First-principles data

UNiGa2 in Cmcm | r²SCAN | volume per atom: 17.2 A^3/atom
Fe2TiO5 in P-1 | r2SCAN+U | volume per atom: 10.5 A^3/atom [measured: Fe2TiO5 (C2/c): volume 10.43 Å³/atom (diffraction)]
Co₂ScB in Fm-3m, #225 | GGA-PBE | volume per atom: 10.9 A^3/atom
K2MnCrO4 in I-4 | r²SCAN | volume per atom: 15.7 A^3/atom
Li₂NaCl₃ in P4₂/mnm, #136 | r²SCAN | volume per atom: 23.9 A^3/atom
Y6CoBi2 in P21/c | r²SCAN | volume per atom: 29.2 A^3/atom
Mg₂CrP₂O₈ in P-1, #2 | r2SCAN+U | volume per atom: 11.3 A^3/atom
Sr3Ca3Cd2 in P4/mmm | r²SCAN | volume per atom: 39.8 A^3/atom